First-principles data

r2SCAN gives zinc aluminum telluride (ZnAl2Te4) [Fd-3m, #227] a formation enthalpy of -0.49 eV atom⁻¹.
PBEsol gives RuAl2 intermetallic [I4/mmm, #139] a frequency of the lowest Γ-point optical mode (negative values denote imaginary frequencies) of 251.5 cm⁻¹.
optB86b-vdW predicts that YIn4P5 [I-4m2] has a calculated energy gap of 0.58 eV.
PBEsol predicts that ZnWO4 [P2/c] (-2% uniaxial strain along [010]) has a frequency of the lowest Γ-point optical mode (negative values denote imaginary frequencies) of 89.62 cm⁻¹.
HSE06 predicts that alpha-germanium(II) selenide [Pnma, #62] (+0.5% uniaxial deformation along [010]) has a calculated Eg (direct) of 1.462 eV. In experiments on unstrained GeSe (Pnma), the smallest direct gap is 1.15 eV (single crystal, room-temperature absorption).
r2SCAN gives zinc telluride (ZnTe) [F-43m, #216] (+3% shear, axes [110] and [001]) an energy relative to the unstrained structure of 2.701 meV per atom and a τ_shear of 1.010 GPa.
PBEsol predicts that Ga2Al3P4As [Imm2, #44] (under biaxial strain of -1.2% in the (010) plane) (remark: without LO-TO splitting) has a highest optical phonon frequency at Γ of 462 cm⁻¹.
SCAN gives the platinum indium silicide Pt5InSi [P4/mmm, #123] a calculated energy gap of 0.00 eV.
PBEsol gives Be2SnGeAs4 [I-4, #82] (under biaxial strain of +1% in the (001) plane) a V/N of 21.0 Å^3/atom.
HSE12s+SOC gives InAl3 [C2/m] a V/N of 18.9 Å^3/atom.
r2SCAN predicts that BeS [F-43m] (on the lattice of BeSe) (remark: without LO-TO splitting) has a highest optical phonon frequency at Γ of 424 cm⁻¹.
r2SCAN gives Pb2O3 [P21/c] a V/N of 15.6 Å^3/atom. In experiments on it, the volume is 15.28 Å³/atom (diffraction).
PET-OMat-S (machine-learned potential) gives ScGe2TaO8 [I-4m2, #119] a V/N of 11.5 Å^3/atom.
HSE06 predicts that InAl4AsSb4 [R3m, #160] (constrained to the GaAl4AsSb4 lattice) has a calculated energy gap of 1.28 eV.
r2SCAN gives Ti2NiPdGa2 intermetallic [P-6m2, #187] (12 GPa) (remark: without LO-TO splitting) a highest optical phonon frequency at Γ of 345 cm⁻¹.
r2SCAN gives the lithium copper titanium telluride LiCu3TiTe4 [P-43m, #215] (under biaxial strain of +1.5% in the (111) plane) a V/N of 25.5 Å^3/atom.
r2SCAN gives lanthanum disilicide (LaSi2) [P6/mmm, #191] a formation enthalpy of -0.67 eV atom⁻¹. Experiment gives LaSi2 (I41/amd) a formation enthalpy of -44.4 kcal/mol (298 K).
PBEsol gives Ta3TiCN3 [P4mm] a formation enthalpy of -1.18 eV atom⁻¹.
PBEsol predicts that Ti6CN5 [P-31m, #162] has a V/N of 9.4 Å^3/atom.
PBEsol predicts that the titanium selenide Ti2Se [P4/nmm, #129] (constrained to the Zr2Se lattice) has an electronic density of states near the Fermi level (within about 0.2 eV) of 0.688 states/eV per atom, a Drude plasma energy ħω_p averaged over directions of 2.443 eV, a Drude ħω_p (ab-plane component) of 2.927 eV, a Drude plasma energy ħω_p along the c axis of 0.881 eV, a directionally averaged resistivity–mean free path product of 23.07 10⁻¹⁶ Ω m² and an in-plane ρ0 × λ (⊥ c) of 16.19 10⁻¹⁶ Ω m².
PET-OMAD-S (machine-learned potential) predicts that KNaYScSe4 [P2/m, #10] (remark: without LO-TO splitting) has a highest optical phonon frequency at Γ of 245 cm⁻¹.
LDA gives hexagonal mercury monoxide ([0001] axis strained by +2.4%, remaining dimensions unchanged) a frequency of the lowest Γ-point optical mode (negative values denote imaginary frequencies) of 35.43 cm⁻¹.
PBEsol predicts that MnPdNi2 intermetallic [P4/mmm, #123] has a frequency of the lowest Γ-point optical mode (negative values denote imaginary frequencies) of 172.6 cm⁻¹.
r2SCAN gives SrSi2-type barium silicide (under biaxial strain of +1% in the (111) plane) a frequency of the lowest Γ-point optical mode (negative values denote imaginary frequencies) of 56.16 cm⁻¹.
r2SCAN+D3(BJ)-ATM gives LaHfTaO6 [P42nm] a V/N of 13.8 Å^3/atom.
r2SCAN gives Ag2CdSnSeSTe2 [Cm, #8] a frequency of the lowest Γ-point optical mode (negative values denote imaginary frequencies) of 25.01 cm⁻¹.
PBEsol gives Sc5Co4Pt [P4/mmm] a formation enthalpy of -0.53 eV atom⁻¹.
r2SCAN gives Cs4BiAsSb4 [Fmm2, #42] (constrained to the Fr4BiAsSb4 lattice) (remark: without LO-TO splitting) a highest optical phonon frequency at Γ of 233 cm⁻¹.
PET-OMat-S (machine-learned potential) gives InAl2P2Sb [Cm, #8] a V/N of 25.4 Å^3/atom.
r2SCAN+D3(BJ) gives Sn3TeSe5 [R3, #146] a calculated density of 5.909 g/cm^3, a mean distance to the closest neighbouring atom of 2.731 Å, a unit-cell edge length a of 6.711 Å, a c of 18.99 Å and an average nearest-neighbor distance at the 6-coordinate Sn site of 2.752 Å.
r2SCAN+D3(BJ) predicts that Hf2ZrSeTe5 [P3m1, #156] has a frequency of the lowest Γ-point optical mode (negative values denote imaginary frequencies) of 17.33 cm⁻¹.
r2SCAN gives Ti4ZnInN2 [P-6m2] (-3% uniaxial strain along [1-100]) an average transverse strain of 0.671 %.